We ran HSE06 on MoV2N (P4/nmm) and found that its lowest Γ-point phonon frequency excluding acoustic modes (imaginary reported as negative) is 91.19 1/cm.

When trizinc diantimonide (C2/m) (under biaxial strain of +2.4% in the (010) plane, other dimensions fixed) is calculated with PBEsol, the E(ε) − E(0) is 8.332 meV/atom and the avg. in-plane stress (+ = tension) is 2.296 GPa.

When Ba2CaB2O6 (R-3m) is calculated with TPSS, the theoretical VBM–CBM gap is 4.6 eV.

We ran r2SCAN on ordered Nb3In0.25Al0.75 (Pmmm) (-1.5% uniaxial deformation along [010]) and found that its volume is 18 Å³ per atom.

When Ru5Co3PtNi (P4mm) is calculated with PBEsol, the volumetric mass density is 12.65 g/cc, the mean nearest-neighbour (NN) spacing is 2.541 angstrom, the lattice parameter along the a axis is 2.597 angstrom, the cell length c is 18.20 angstrom and the d_avg (Ru site to first-shell neighbours) is 2.648 angstrom.

We ran rev-vdW-DF2 on Ta2NbSbO10 (Pm) (under biaxial strain of +4.5% in the (010) plane, other dimensions fixed) and found that its theoretical minimum direct band gap is 2.001 eV.

When Fe2Ru9Zn (P4/mmm) is calculated with PBEsol+DMFT, the largest paramagnetic-state d-shell local moment at long times is 0.815 μB, the largest instantaneous d-shell magnetic moment is 2.069 μB and the quasiparticle mass enhancement is 1.465.

When rubidium tetrachloromanganate(II) (I4/mmm) is calculated with MACE-MPA-0 (machine-learned potential), the volume is 30 Å³ per atom. As measured, Rb2MnCl4 (I4/mmm) has a volume of 29.40 Å³/atom (diffraction).

We ran WC on Co5Ni3 (Cmmm) and found that its density of states N(E) averaged over approximately E_F ± 0.2 eV is 1.090 states/eV per atom, its spin polarization P close to the Fermi level is -72.08 % and its largest on-site spin moment is 1.719 μB.

We ran PET-MAD-S 1.6 (machine-learned potential) on ZnGa2SnN4 (Pm) and found that its formation energy from the elements is -0.4 eV per atom.

We ran optPBE-vdW on Cu3Au-type PtNi3 and found that its density of states N(E) averaged over approximately E_F ± 0.2 eV is 1.677 states/eV per atom, its mean carrier speed at the Fermi energy is 2.452 10⁵ m/s, its spin polarization P close to the Fermi level is -65.73 % and its largest on-site spin moment is 0.696 μB.

When In4Ga2Te3Se3 (P3m1) (+2.4% biaxial strain in the (0001) plane) is calculated with HSE06+D3, the volume is 32 Å³ per atom.

When L12 Fe3Pt is calculated with PBEsol, the volume is 12 Å³ per atom. As measured, it has a volume of 12.97 Å³/atom (diffraction).

When Mg3Pt3Zn2 (Immm) (+1.5% isotropic strain within the (001) plane) is calculated with PBEsol, the volume is 15 Å³ per atom.

We ran DD-r2SCANH on SnO2 (Fd-3m) (-3.6% uniaxial strain along [110], other dimensions held) and found that its theoretical minimum direct band gap is 5.236 eV. When unstrained SnO2 (P42/mnm) is measured, the band gap is 3.6 eV (bulk).

When Cu2TiSe2Te (Imm2) is calculated with mBJ (remark: doubtful), the m_h* (harmonic average over directions) is 0.834 m0.

When In2SnC (P63/mmc) is calculated with PBEsol (remark: without LO-TO splitting), the top zone-centre optical mode is 383 1/cm.

We ran MACE-MPA-0 (machine-learned potential) on Ca3AlNSb2 (Immm) and found that its formation energy from the elements is -0.9 eV per atom.

We ran HSE12s on PdCu2Ag (P4/mmm) and found that its lowest Γ-point phonon frequency excluding acoustic modes (imaginary reported as negative) is 98.76 1/cm.

When SnNi2AuIn2 (Cmmm) is calculated with OFR2 (remark: doubtful: it includes the strain energy of another functional's geometry), the formation energy from the elements is -0.2 eV per atom.

When CaLa3Pt2Si2 (P1) is calculated with PET-MAD-S 1.6 (machine-learned potential), the formation energy from the elements is -1.0 eV per atom.

When La3IrNi2Pb3 (P-62m) (-0.75% biaxial strain in the (0001) plane) is calculated with r2SCAN, the strain along the (0001) plane normal is 0.733 %.

When lithium gallium telluride (I4/mcm) is calculated with PBEsol, the lowest Γ-point phonon frequency excluding acoustic modes (imaginary reported as negative) is -79.87 1/cm.

When TiMo3SSe7 (Cm) (pressurized to 4 GPa) is calculated with r2SCAN+D3(BJ), the density of states N(E) averaged over approximately E_F ± 0.4 eV is 0.290 states/eV per atom.

We ran PET-OMAD-S (machine-learned potential) on Au3AsS4 (I-42m) and found that its volume is 22 Å³ per atom.

We ran HSE06 on ScBN2 (P3m1) and found that its theoretical minimum direct band gap is 3.152 eV.

We ran r2SCAN+SOC on YIrGe2 (Cmcm) (pressurized to 3 GPa) and found that its theoretical VBM–CBM gap is 0.0 eV.

We ran PBEsol on molybdenum trisulfide (P-421m) (remark: doubtful) and found that its theoretical VBM–CBM gap is 0.0 eV.

We ran HSE06 on MoSi7C8 (P3m1) and found that its theoretical VBM–CBM gap is 0.0 eV.

When Ag4TeSe2 (P1) (-1% uniaxial deformation along [100]) is calculated with PBEsol, the density of states N(E) averaged over approximately E_F ± 0.4 eV is 0.182 states/eV per atom, the E(ε) − E(0) is 0.108 meV/atom and the uniaxial stress (tension positive) is -0.147 GPa.

When carbon dioxide (P42/mnm) is calculated with TASK, the m_e* is 2.36 m0.

We ran SevenNet-0 (machine-learned potential) on ScCu5Au4 (C2/m) and found that its shear modulus (VRH average) is 22.64 GPa, its Hill-averaged Young's modulus is 64.04 GPa, its isotropic Poisson ratio (VRH) is 0.414, its polycrystalline longitudinal sound velocity is 3.518 km/s, its transverse sound velocity v_t of the polycrystalline aggregate is 1.347 km/s and its θ_D from elastic constants is 183.2 K.